{"formula": "MnFe2", "sg": "Cmcm", "xc": "PBEsol", "bulk modulus [GPa]": 323}
{"formula": "NbV3Rh12", "sg": "Im-3m", "xc": "r2SCAN", "density [g/cm³]": 11.17, "mean distance to the nearest neighbour [Å]": 2.666, "lattice constant a [Å]": 7.606, "mean distance from the Nb site to its 12 nearest neighbours [Å]": 2.716}
{"formula": "Cr1 Pt12 Zn3", "sg": "P4/mmm", "case": "-1.5% (001) biaxial strain", "xc": "r2SCAN", "net moment [μB per atom]": 0.17}
{"formula": "HfTiS2Se2", "sg": "P2/m", "xc": "rev-vdW-DF2", "volume [Å³ per atom]": 21.9}
{"formula": "gallium phosphate", "sg": "C2/m", "observed": "GaPO4 (P3121): band gap 7.1 eV", "xc": "r2SCAN", "calculated smallest direct gap [eV]": 4.559}
{"formula": "C1 P4 Si2", "sg": "Aea2", "xc": "PET-MAD-S 1.6 (machine-learned potential)", "volume [Å³ per atom]": 21.2}
{"formula": "C12H4I4O2S4", "sg": "P-1", "observed": "volume 17.76 Å³/atom (300 K, diffraction)", "xc": "LDA", "volume [Å³ per atom]": 15.2}
{"formula": "Sc4RhCo2Hg", "sg": "R-3m", "case": "-1.2% biaxial strain in the (0001) plane", "xc": "PBEsol+DMFT", "largest lasting moment of a d shell in the paramagnet [μB]": 0.357, "largest instantaneous moment of a d shell [μB]": 1.462, "mass enhancement of the quasiparticles": 1.414}